With r2SCAN, we obtain for trititanium aluminide (space group I4/mmm) a volume of 16.6 Å³/atom. Measurements on Ti3Al (P63/mmc) find a volume of 16.72 Å³/atom (300 K, diffraction).
Calculations on MnSn4 (space group Im-3m) with HSE06 yield a volume of 26.4 Å³/atom.